Computed values

Formula  Space group  System  Functional  Remark  Result  measured
WNbPt2  Cmmm, no. 65  -  DFT (r2SCAN)  -  bulk modulus B_0 284 GPa  -
OsIn3  P42/mnm  -  BEEF-vdW  -  formation energy 0.07 eV atom⁻¹  -
Cs2PdZnBr6  I4/mmm, no. 139  -  hybrid DFT (HSE06)  -  formation energy -1.28 eV atom⁻¹  -
SbAsTe3  C2/m  -  r²SCAN+D3(BJ)  -  bulk modulus B_0 31 GPa  -
antiperovskite Li3SeH  -  -  DFT (r2SCAN)  doubtful  volume 12.0 A^3/atom  -
MgAg4Sn  F-43m, no. 216  -  PET-OMat-S (machine-learned potential)  without LO-TO splitting  highest optical phonon frequency at Γ 238 cm^-1  -
Fe3Ni2  P-3m1  -  RPA@PBEsol  doubtful: it includes the strain energy of another functional's geometry  formation energy 0.26 eV atom⁻¹  -
tetragonal Mo2B  -  -  hybrid DFT (HSE06)  -  formation energy -0.34 eV atom⁻¹  formation enthalpy -25.5 kcal/mol, or -0.369 eV/atom (298 K)
Cu2CdGeS3Se  Cm, no. 8  -  hybrid DFT (HSE06)  -  bulk modulus B_0 68 GPa  -
Os2Fe4GaSn  Amm2, no. 38  -  DFT-PBEsol  -  maximum distance from Os to its first-shell neighbors 2.814 Å  -
Nb3Au  Pm-3n, no. 223  -1.5% (111) biaxial strain  MACE-MPA-0 (machine-learned potential)  -  volume 17.6 A^3/atom  unstrained Nb3Au (Pm-3n): volume 17.73 Å³/atom (diffraction)
Co4InSn2Sb  I4/mmm  -  MACE-MPA-0 (machine-learned potential)  -  lowest ω_opt(Γ) (< 0 if imaginary) -135.7 cm^-1  -
C20H28Br2O4  P21/c, no. 14  -  rVV10  doubtful  a 6.986 Å  -
inverse spinel Mg2TiO4  Imma  +1.5% biaxial strain in the (001) plane  PET-MAD-S 1.6 (machine-learned potential)  -  elastic strain energy 3.175 meV/atom; direction-averaged in-plane stress σ_ip (positive for tension) 3.131 GPa  -
Ba2Mg2AsSbF2  P4mm, no. 99  -  DFT (r2SCAN)  -  effective mass of electrons 0.38 mₑ  -
NiCr2S4  C2/m, no. 12  -  DFT-PBEsol  -  formation energy -0.65 eV atom⁻¹  -